{"formula": "double perovskite tricalcium tungstate", "experimental value": "volume 12.91 Å³/atom (diffraction)", "xc": "PBE+D3", "average volume per atom [Å^3/atom]": 12.8}
{"formula": "iron(II) metasilicate orthopyroxene", "experimental value": "bulk modulus 101 GPa (295 K, Voigt-Reuss-Hill average of measured elastic constants)", "xc": "r²SCAN+D4", "bulk elastic modulus [GPa]": 96}
{"formula": "delafossite CoPdO2", "sg": "R-3m", "xc": "rVV10", "isotropic modulus of rigidity [GPa]": 83.4, "isotropic Young's modulus [GPa]": 219, "polycrystalline Poisson's ratio ν": 0.316, "C11 [GPa]": 300, "C12 [GPa]": 116, "C13 [GPa]": 126}
{"formula": "beta-FeB", "sg": "Pnma", "experimental value": "volume 8.23 Å³/atom (300 K, diffraction)", "xc": "B3LYP", "average volume per atom [Å^3/atom]": 9.1}
{"formula": "L12 FeNi3", "sg": "Pm-3m", "experimental value": "ordered moment 3 μB (for Fe, ordered alloy, approximate value, neutron scattering), ordered moment 0.62 μB (Cu3Au type, for Ni, ordered state)", "xc": "DFT (PBE)", "Fe spin moment [Bohr magnetons]": 2.92, "Ni spin moment [Bohr magnetons]": 0.69}
{"formula": "BaCuTeF", "sg": "P4/nmm", "experimental value": "band gap 2.3 eV", "xc": "r²SCAN+D3", "calculated band gap Eg [eV]": 1.20}
{"formula": "CsB3O5 (caesium triborate)", "sg": "P2_12_12_1", "case": "r²SCAN-relaxed geometry", "experimental value": "optical gap 7.42 eV (absorption edge)", "xc": "G₀W₀@r²SCAN, plus r²SCAN's shift by spin-orbit coupling", "calculated band gap Eg [eV]": 8.85}
{"formula": "hexagonal Sc3In", "sg": "P6_3/mmc", "experimental value": "Debye temperature 343 K (from elastic constants, sound velocity)", "xc": "HSE06 hybrid DFT", "Debye temperature θD [K]": 367}